Simulation summary

compound & space group & functional & remark & result & experimental value \\
\hline
inverse spinel MgCo$_{2}$O$_{4}$ & Imma & r²SCAN & - & E$_{f}$ -1.74 eV atom⁻¹ & - \\
orthorhombic CsSnIO$_{6}$ & Imma & r²SCAN & - & calculated direct gap E$_{g}$^dir 1.46 eV & - \\
K2PtCl4 & P4/mmm & r2SCAN+rVV10 & - & E$_{f}$ -1.61 eV atom⁻¹ & formation enthalpy -1064 kJ/mol \\
orthorhombic BaB$_{2}$O$_{3}$F$_{2}$ & Pnc2 & r²SCAN & - & ρ 4.73 g/cm3; formation energy with respect to competing phases 44 meV per atom; atomization energy per atom 6.25 eV atom⁻¹ & - \\
Y4Fe3C3 & Pm-3n & r²SCAN & - & ρ 4.92 g/cm3; formation energy with respect to competing phases 79 meV per atom; atomization energy per atom 5.56 eV atom⁻¹; electronic DOS g(E$_{F}$) 0.50 per eV per atom & - \\
(N3S4)(HSO4) & P1 & r²SCAN & - & ρ 2.05 g/cm3; formation energy with respect to competing phases 259 meV per atom; atomization energy per atom 3.60 eV atom⁻¹ & - \\
tetragonal Ca$_{2}$Ir$_{2}$Zn$_{2}$B & I4/mmm & r²SCAN & - & magnetic moment 0.00 Bohr magnetons per atom & - \\
monoclinic LaMnSiN$_{3}$ & C2/m & r²SCAN & - & cell volume per atom 14.5 A^3/atom & - \\
cubic CaTe$_{2}$ & Pa$\bar{3}$ & r²SCAN & - & ρ 4.51 g/cm3; formation energy with respect to competing phases 71 meV per atom; atomization energy per atom 3.42 eV atom⁻¹ & - \\
cubic Ag$_{3}$Ta$_{4}$O$_{12}$ & Im$\bar{3}$ & r²SCAN & - & ρ 8.73 g/cm3; formation energy with respect to competing phases 24 meV per atom; atomization energy per atom 6.24 eV atom⁻¹; electronic DOS g(E$_{F}$) 0.43 per eV per atom & - \\
double perovskite Ca$_{2}$CrSbO$_{6}$ & - & r²SCAN & - & magnetic moment 0.30 Bohr magnetons per atom & saturation moment per atom 0.236 μB (powder, 5 K, magnetometry) \\
RbTlSe & Pnma & r2SCAN+rVV10 & - & cell volume per atom 34.9 A^3/atom & - \\
BaCu2O2 & I41/amd & HSE06 & - & calculated E$_{gap}$ 2.58 eV & - \\
scacchite (MnCl$_{2}$) & - & r2SCAN+U & the magnetic order is undecided & largest atom-resolved magnetic moment 4.52 μ_B; volume magnetization μ$_{0M}$ 0.80 T; FM stabilisation energy against the most favourable competing order 0.0 meV per magnetic atom & - \\
rhombohedral BaTiO$_{3}$ & - & r²SCAN & - & magnetic moment 0.00 Bohr magnetons per atom & - \\
orthorhombic CoFe$_{4}$GeO$_{8}$ & Imm2 & r2SCAN+U & - & magnetic moment 1.07 Bohr magnetons per atom & - \\
monoclinic FeCl$_{2}$·2H$_{2}$O & C2/m & r2SCAN+U+rVV10 & - & E$_{f}$ -1.16 eV atom⁻¹ & formation enthalpy -955 kJ/mol for FeCl2(H2O)2, or -1.1 eV/atom (298 K) \\
orthorhombic RbNa$_{2}$H$_{3}$ & Immm & r²SCAN & - & bulk modulus 18 GPa & - \\
monoclinic La$_{4}$PdO$_{7}$ & C2/m & r²SCAN & - & E$_{f}$ -3.20 eV atom⁻¹ & - \\
rhombohedral CsSiI$_{3}$ & R3m & a fit to the RPA's screening (on r2SCAN's bands) & - & screening parameter μ 1.07 Å⁻¹ & - \\
orthorhombic Ba$_{2}$Fe$_{2}$O$_{5}$ & Pmma & r2SCAN+U & - & calculated E$_{gap}$ 2.19 eV & - \\
orthorhombic EuPdIn$_{2}$ & Cmcm & r²SCAN & - & ρ 8.60 g/cm3; formation energy with respect to competing phases -39 meV per atom; atomization energy per atom 3.49 eV atom⁻¹; electronic DOS g(E$_{F}$) 0.58 per eV per atom & - \\
orthorhombic SmRhIn$_{2}$ & Cmcm & GGA-PBE & - & E$_{f}$ -0.60 eV atom⁻¹ & - \\
tetragonal KMgCuC$_{4}$ & P4$_{2}$22 & r²SCAN & - & ρ 2.19 g/cm3; formation energy with respect to competing phases 404 meV per atom; atomization energy per atom 4.93 eV atom⁻¹ & - \\